* Mo3VSe3Te5 (P3m1, #156): rev-vdW-DF2 formation energy per atom -0.4 eV per atom
* Pd3Co3Pt2Ni2 (P4mm, #99), in the Fe3Co3Pt2Ni2 lattice: DFT (PBEsol) magnetization M 0.6 Bohr magnetons per atom
* Bi2AsSeCl (I-4m2, #119), pressurized to 0.5 GPa: PET-OMat-S (machine-learned potential) mean atomic volume 28 Å³ per atom
* CSe2 (Pnma, #62): HSE06+BSE binding energy of the lowest zero-momentum exciton 2.229 eV
* BaTiO3 (P2_1/m, #11): r2SCAN meta-GGA mean atomic volume 19 Å³ per atom; vs lab value: BaTiO3 (R3m): volume = 12.83 Å³/atom (diffraction)
* Ti3PtS4Te4 (P2/m, #10), in the Hf3PtS4Te4 lattice: rev-vdW-DF2 electronic DOS in a window of about ±0.4 eV centered on the Fermi energy 0.467 states/eV per atom
* Sr2NiPdS4 (C2/m, #12): PET-OMat-S (machine-learned potential) lowest zone-center optical phonon frequency (negative if imaginary) 40.01 cm⁻¹
* In3GaAs2Sb2 (Pmm2), -1.5% biaxial strain in the (001) plane: r2SCAN meta-GGA energy difference ΔE with respect to the unstrained lattice 3.363 meV per atom, average in-plane stress (tensile positive) -1.208 GPa
* CuGa4MnSe8 (R3m, #160), +3% (0001) biaxial strain: SevenNet-0 (machine-learned potential) mean atomic volume 23 Å³ per atom
* Cu4N (Pm-3m, #221), in the Co4N lattice: MACE-MPA-0 (machine-learned potential) bulk modulus 257 GPa
* HfZrZn2Ga4 (I4/mmm, #139), +1% (110) biaxial strain, out-of-plane dimension fixed: DFT-LDA electronic DOS in a window of about ±0.2 eV centered on the Fermi energy 0.290 states/eV per atom
* ordered Hf0.25Zr0.75Si2 (Cm, #8), ordered, space group Cm: r2SCAN meta-GGA cell parameter a 7.362 Å, unit cell dimension b 7.319 Å, unit-cell edge length c 7.623 Å, density ρ 5.640 g cm⁻³, average nearest-neighbour interatomic distance 2.564 Å
* Mg2V3O8 (C2/m, #12), +1.5% (001) biaxial strain: HSE06 hybrid DFT cell parameter a 10.71 Å, unit cell dimension b 5.791 Å, unit-cell edge length c 4.747 Å, density ρ 4.046 g cm⁻³, average nearest-neighbour interatomic distance 1.868 Å, minimum distance from V to its nearest neighbors 1.807 Å
* chalcopyrite AgInS2 (I-42d, #122), [110] axis strained uniaxially by -0.5%: r2SCAN meta-GGA harmonic average of the effective mass of holes over crystal directions 0.357 m_e, energy difference ΔE with respect to the unstrained lattice 0.111 meV per atom, uniaxial stress (tension positive) -0.225 GPa
* Mg2Zn4Se5Te (Cm, #8), +2% (100) biaxial strain: TM calculated minimum direct band gap 1.254 eV
* FePtO4 (Imm2, #44): GAM mean atomic volume 11 Å³ per atom